AlB2-type ZrB2 (P6/mmm), +2% uniaxial strain along [0001] | DFT-HSE06 | volume: 10 Å³/atom; vs experimental value: unstrained ZrB2 (P6/mmm): volume 10.18 Å³/atom (diffraction)
Li₂MnGeSe₄ (I-42m, No. 121) | PBEsol+DMFT | largest lasting moment of a d shell in the paramagnet: 4.805 μB | largest instantaneous moment of a d shell: 4.826 μB
Ge₃Si₇ (Cm, No. 8) | PET-OMat-S (machine-learned potential) | elastic Debye temperature: 496.3 K
Cd7BeS6Se2 (P3m1) | DFT-HSE06 | volume: 25 Å³/atom
TlCuSnTe₃ (P2₁/m, No. 11) | PET-OMAD-S (machine-learned potential) (remark: without LO-TO splitting) | highest zone-center phonon frequency: 187 cm-1
NiGe (P213) | DFT-HSE06 | density of states within about 0.2 eV of the Fermi level: 0.188 states/eV per atom
C₂₄H₅₆BiI₉N₄ (P-1, No. 2), +3% axial strain along [010] at fixed cross-section | DFT-PBEsol (remark: doubtful) | mean electron effective mass: 4.23 m_e
NbPtCu₄ (F-43m, No. 216) | DFT-PBEsol | density of states within about 0.2 eV of the Fermi level: 0.602 states/eV per atom